rock-salt TiN (Fm-3m)
functional: PBEsol
volume per atom: 9.3 Å³ per atom
experiment: volume = 9.49 Å³/atom (diffraction)

ScGaAlN3 (P3m1)
functional: r²SCAN
B0: 238 GPa

cubic InAlSi (F-43m), keeping the LiAlSi lattice
functional: LDA
near-Fermi-level density of states (DOS, window half-width ≈ 0.2 eV): 0.323 states/eV per atom
average electron speed at the Fermi level: 9.469 10⁵ m/s

InBNP (P3m1)
functional: PBEsol
formation energy: -0.20 eV per atom

hexagonal TiAgAl2 (P-6m2)
functional: r²SCAN
B0: 114 GPa

cubic ZnO (F-43m)
functional: PBE
calculated minimum direct energy gap: 0.630 eV
experiment: band gap = 3.27 eV (zinc blende)

cubic Sr3La (Pm-3m)
functional: LDA
remark: doubtful: the cell and its end members may not have kept one structure
ΔE_mix vs. Fm-3m Sr and Fm-3m La: 177.2 meV atom⁻¹

wurtzite AlN (P63mc), +1% biaxial strain in the (0001) plane, other dimensions held
functional: PBE+D4
E_strained − E_unstrained: 3.183 meV atom⁻¹
mean in-plane stress σ∥ (positive = tensile): 5.021 GPa

tetragonal KCuTe (P4/nmm)
functional: LDA
formation energy: -0.52 eV per atom

orthorhombic TaPd2 (Immm)
functional: LDA
formation energy: -0.51 eV per atom

orthorhombic ZrTi3N4 (Cmmm)
functional: PBE
formation energy: -1.92 eV per atom

tetragonal HfTiH4 (P4/mmm)
functional: TPSS
near-Fermi-level density of states (DOS, window half-width ≈ 0.4 eV): 0.298 states/eV per atom